First-principles data

Formula	Space group	Case	Method	Remark	Result	lab value
VSiW	I4mm, #107	-	SevenNet-l3i5 (machine-learned potential)	-	elastic constant C44 61.15 GPa; Poisson's ratio (Hill average) 0.382; longitudinal speed of sound in a polycrystal 5.420 km/s; transverse speed of sound in a polycrystal 2.369 km/s; elastic Debye temperature 331.4 K	-
ε-Mn4N	-	6 GPa	DFT (r2SCAN)	-	volume 12.0 Å³/atom	Mn4N (Pm-3m) at ambient pressure: volume = 11.57 Å³/atom (diffraction)
Cd2ZnSe3	P3m1, #156	-3% axial strain along [0001] at fixed cross-section	DFT-LDA	-	calculated smallest direct gap 0.586 eV	unstrained Cd2ZnSe3 (alloy, P63mc): band gap = 1.99 eV (295 K, photoluminescence)
Zn2SiGeSe6	R3	-	DD-r²SCANH	-	calculated smallest direct gap 1.216 eV	-
CdTlFBr2	P21/m, #11	biaxially strained by -0.5% in the (001) plane	rVV10	-	volume 27.1 Å³/atom	-
MgAg2SiO4	I-42m, #121	-	SevenNet-0 (machine-learned potential)	-	bulk modulus 106 GPa	-
BiSb3Ge2O10	P1	-	MACE-MPA-0 (machine-learned potential)	-	bulk modulus 35 GPa	-
AgPt2Hf	I4/mmm, #139	-	HSEsol	-	calculated band gap 0.00 eV	-
GeSe2	P63mc	-	r²SCAN+rVV10	-	density of states within about 0.2 eV of the Fermi level 0.202 states/eV per atom	-
SnZrRa2O6	Fm-3m, #225	biaxially strained by +1% in the (001) plane	LC-ωPBE	-	calculated smallest direct gap 11.06 eV	-
AgPdZr	I4mm, #107	-	mBEEF	-	formation energy -0.55 eV/atom	-
Zn2CdMg2Te5	R3m, #160	-	PET-MAD-S 1.6 (machine-learned potential)	-	volume 31.8 Å³/atom	-
GaCsTe2	P42/m, #84	-	vdW-DF3-opt2	-	hole mass (harmonic mean over directions) 2.050 m_e; energy relative to the C2/c structure 86.24 meV/atom	-
Cs2AgBiCl6 double perovskite	Fm-3m	-	DFT (r2SCAN)	-	lattice constant a 10.80 Å; density 4.189 g/cm³; mean distance to the nearest neighbour 2.921 Å	a = 10.793 Å (cubic double perovskite, single crystal, 298 K, single-crystal X-ray diffraction)
LiIO3	P63	-0.8% biaxial strain in the (0001) plane	hybrid DFT (HSE06)	-	calculated smallest direct gap 5.131 eV	-
Al2SrO4	Pnma, #62	-	rigid-ion Morse (force field)	-	lowest optical phonon at the zone centre (negative if imaginary) -46.06 cm⁻¹	-
CoIrSr2Si2	P-4m2, #115	-	HSE12s	-	calculated band gap 0.00 eV	-
HgRbKTe	F-43m, #216	-	hybrid DFT (HSE06)	-	density 4.812 g/cm³; mean distance to the nearest neighbour 3.702 Å; lattice constant a 8.549 Å; mean distance from the K site to its 8 nearest neighbours 3.702 Å	-
Ga3AlN2SbP	Cm	-	PET-OMat-S (machine-learned potential)	-	volume 17.3 Å³/atom	-
V2ScN	Cmmm, #65	-	DFT (PBEsol)	-	density of states within about 0.2 eV of the Fermi level 0.934 states/eV per atom; mean Fermi velocity 2.216 10⁵ m/s; shear modulus (Hill average) 56.44 GPa; Young's modulus (Hill average) 151.5 GPa; Drude plasma energy (mean over directions) 3.511 eV; resistivity times mean free path, ρλ (mean over directions) 11.49 10⁻¹⁶ Ω m²	-
IrAuS2	R-3m, #166	-	r²SCAN0	-	calculated band gap 2.91 eV	-
Na2LiVS2Se2	P2	-	hybrid DFT (HSE06)	doubtful: it includes the strain energy of another functional's geometry	formation energy -1.10 eV/atom	-
Nb2TiYGe2	P4mm, #99	-	PET-MAD-S 1.6 (machine-learned potential)	-	lowest optical phonon at the zone centre (negative if imaginary) 111.7 cm⁻¹	-
MgCaSeS	Amm2, #38	-	DFT (r2SCAN)	-	volume 23.9 Å³/atom	-
Zn2KBO3Cl2	R32, #155	biaxially strained by -0.75% in the (0001) plane	PBE0	-	volume 21.0 Å³/atom	-
BiRb3Se4	I-43m, #217	-	DD-r²SCANH	-	calculated band gap 2.25 eV	-
Nb2C	P-31m	on the lattice of W2C	hybrid DFT (HSE06)	-	calculated band gap 0.00 eV	unstrained NbC0.5 (alloy, orthorhombic): band gap = 0 eV (a metal, no gap)
wolframite-type ScNbO4	P2/c	-	PET-OMAD-S (machine-learned potential)	-	bulk modulus 166 GPa	-
Ge5SSe2Te2	R3m, #160	-	DFT-LDA	-	calculated smallest direct gap 0.378 eV	-
AgNaF6	R-3, #148	-	DFT (r2SCAN)	-	volume 13.9 Å³/atom	-
CdMnFr2BrCl5	Cm, #8	-	SCAN+rVV10	-	mean electron effective mass 0.43 m_e	-
TiCaLi2O4	I-42m, #121	-	rigid-ion Morse (force field)	-	volume 11.4 Å³/atom	-